Computed values

When KSbS2 (C2/c) is measured, the band gap is 1.67 eV (polycrystal, 300 K, database entry flagged as not calculated). According to r2SCAN+rVV10, KSbS₂ [C2/c] has a theoretical smallest direct gap of 1.78 eV.